Simulation summary

| Compound | Symmetry | Case | Theory | Remark | Result | measured |
|---|---|---|---|---|---|---|
| Be4Te3Se | No. 38 | +3% equibiaxial strain in (010), other strain components zero | HSE06 hybrid DFT | - | calculated smallest direct gap 2.559 eV; energy relative to the unstrained cell 16.59 meV/atom; mean in-plane stress, positive in tension 3.792 GPa | - |
| Ce2NBi | No. 129 | - | DFT (PBEsol) | - | volume 24.1 Å³ per atom | - |
| Sc3LaAl8 | P3m1 | - | DFT (PBEsol) | - | bulk modulus 83 GPa | - |
| Al2In2SbAs3 | No. 115 | -0.75% [001] uniaxial strain | SCAN0 | - | calculated band gap 1.93 eV | - |
| Rb4HFBr2 | No. 10 | - | r2SCAN meta-GGA | - | volume 32.3 Å³ per atom | - |
| CoTa2 | No. 140 | ε_biax = -2% in the (110) plane | DFT (PBEsol) | - | volume 14.8 Å³ per atom | unstrained CoTa2 (I4/mcm): volume 15.49 Å³/atom (diffraction) |
| CaIrSn | P4/nmm | -1.5% biaxial strain in the (001) plane | HSE06 hybrid DFT | without LO-TO splitting | highest zone-center phonon frequency 217 cm⁻¹ | - |
| TiTa2Ge2Si4 | C222 | - | DFT-LDA | - | density of states within about 0.2 eV of the Fermi level 0.255 states/eV per atom | - |
| Al2GaInLa | No. 63 | - | DFT (PBEsol) | - | density of states within about 0.4 eV of the Fermi level 0.469 states/eV per atom; highest zone-centre vibration of the computed cell 291.4 cm⁻¹; energy of mixing from LaGa2Al2 and LaIn2Al2 in the I4/mmm structure 6.092 meV/atom | - |
| CoMg2Sr3O6 | No. 5 | - | BLYP+U+SOC | - | net magnetic moment 0.25 μB per atom | - |
| InAuZr | No. 186 | - | SevenNet-l3i5 (machine-learned potential) | - | lowest optical phonon at the zone centre (negative if imaginary) 55.61 cm⁻¹ | - |
| CuAu3 | No. 221 | - | EAM (force field) | - | volume 15.7 Å³ per atom | volume 15.58 Å³/atom (diffraction) |
| GaB7N8 | No. 156 | - | r2SCAN meta-GGA | - | highest zone-centre vibration of the computed cell 1121 cm⁻¹; energy of mixing from GaN and BN in the P63mc structure 186.5 meV/atom | - |
| Al3Ni2Ru | No. 123 | - | MS-PBEl | - | density of states within about 0.2 eV of the Fermi level 0.345 states/eV per atom | - |
| HfSe2Br2 | No. 12 | - | MACE-MPA-0+D3(BJ) (machine-learned potential) | - | formation energy -1.28 eV per atom | - |
| V2SiMoC4 | P3m1 | - | HSE06 hybrid DFT | - | formation energy 0.15 eV per atom | - |